{"formula": "Mn3Sn", "sg": "#194", "case": "at 2 GPa", "experiment": "Mn3Sn (P63/mmc) at ambient pressure: ordered moment = 3 μB (for Mn, by neutron diffraction)", "xc": "LDA", "electronic density of states near the Fermi level (within about 0.2 eV) [states/eV per atom]": 1.498, "spin polarization near the Fermi level [%]": 59.63, "largest local magnetic moment (spin contribution) [μ_B]": 1.383}